Computed values

ordered Ga$_{0.8}$Al$_{0.2}$P$_{0.6}$As$_{0.4}$ (space group R3m, #160); r²SCAN; lowest zone-center optical phonon frequency (negative if imaginary) 50.56 cm⁻¹; average lattice thermal conductivity at 300 K 32.05 W/m·K; phonon thermal conductivity perpendicular to the c-axis at 300 K 37.38 W/m·K; lattice contribution to the c-axis thermal conductivity at 300 K 21.39 W/m·K; mean phonon thermal conductivity κ$_{ph}$ at 300 K, excluding phonon-isotope scattering 32.76 W/m·K
Ta4W4CuRu (space group Cmmm); PBEsol; bulk modulus 263 GPa
TiMoC2 (space group R3m); r2SCAN+SOC; N(E) within ~0.2 eV of E$_F$ 0.050 states/eV per atom
GeO (germanium monoxide) (space group I4/m, #87); rVV10 (remark: without LO-TO splitting); highest optical phonon frequency at Γ 558 cm⁻¹
Gd$_2$N (space group R-3m, #166); r²SCAN; N(E) within ~0.2 eV of E$_F$ 0.575 states/eV per atom; ⟨v$_F$⟩ 3.707 10⁵ m/s; spin polarisation near the Fermi level 18.65 %; maximum atom-resolved spin moment 7.156 μ_B
Au3Sn2In (space group P-6m2); HSE06; N(E) within ~0.2 eV of E$_F$ 0.275 states/eV per atom
HfSn2S4Se2 (space group P-3m1); LDA; calculated bandgap 0.66 eV
Sr$_2$SeH$_2$ (space group P-3m1, #164); WC; calculated lowest direct bandgap 2.620 eV
Mg$_2$TaN$_3$ (space group C2/c, #15); HSE06; length of lattice vector a 9.456 Å; cell length b 6.156 Å; lattice parameter c 5.674 Å; theoretical density 6.152 g/cc; average distance from each atom to its closest neighbor 2.005 Å; angle β between the conventional lattice vectors a and c 117.4 deg
MgSe (space group Pmmn); PBEsol; bulk modulus 32 GPa [expt.: MgSe (Fm-3m): bulk modulus 62.8 GPa (powder, energy-dispersive X-ray diffraction under pressure)]
Ta2IrPtCu2Al2 (space group P-4m2); HSE06; calculated bandgap 0.00 eV
SnZn$_3$TeSe$_3$ (space group Pm, #6); HSE06; theoretical density 5.250 g/cc; average distance from each atom to its closest neighbor 2.526 Å; length of lattice vector a 6.201 Å; cell length b 4.185 Å; lattice parameter c 8.365 Å; angle β between the conventional lattice vectors a and c 98.16 deg
ordered In$_{0.75}$Ga$_{0.25}$ (space group Pm-3m, #221); SCAN; V/N 24.1 A^3/atom
ordered In$_{0.25}$Al$_{0.75}$Sb$_{0.5}$As$_{0.5}$ (space group Cm, #8), -0.8% biaxial strain in the (010) plane; r²SCAN; length of lattice vector a 14.07 Å; cell length b 4.276 Å; lattice parameter c 7.306 Å; theoretical density 4.518 g/cc; average distance from each atom to its closest neighbor 2.545 Å; minimum first-shell coordination distance d$_{min}$ of Sb 2.589 Å
Mg$_2$La$_2$CuAgP$_4$ (space group Cm, #8); HSE06; calculated bandgap 1.15 eV
Sr$_3$MgAg$_2$ (space group P4/mmm, #123); PET-MAD-S 1.6 (machine-learned potential); ΔE$_f$ -0.18 eV per atom
MgTaCu$_4$ (space group F-43m, #216); PBEsol; V/N 13.4 A^3/atom
Ta$_5$Al (space group Cmmm, #65); r²SCAN; N(E) within ~0.2 eV of E$_F$ 0.930 states/eV per atom
Ga4AlN4As (space group Imm2); r²SCAN; V/N 13.0 A^3/atom
ordered ScIn$_{0.5}$Ga$_{0.5}$O$_3$ (space group P-3m1, #164), at 6 GPa; DD-r2SCANH; calculated bandgap 4.99 eV
Ca$_2$CuO$_3$ (dicalcium cuprate) (space group Immm, #71); PBEsol; bulk modulus 123 GPa
Heusler MnCo2Ti (space group Fm-3m); PET-OMat-S (machine-learned potential); ΔE$_f$ -0.30 eV per atom
Tl$_4$InP$_3$S$_3$ (space group Pmm2, #25); rSCAN (remark: doubtful: it includes the strain energy of another functional's geometry); ΔE$_f$ -0.07 eV per atom
ordered Mg$_{0.5}$Hg$_{0.5}$S (space group R3m, #160), at 2 GPa; PBEsol0; calculated bandgap 2.36 eV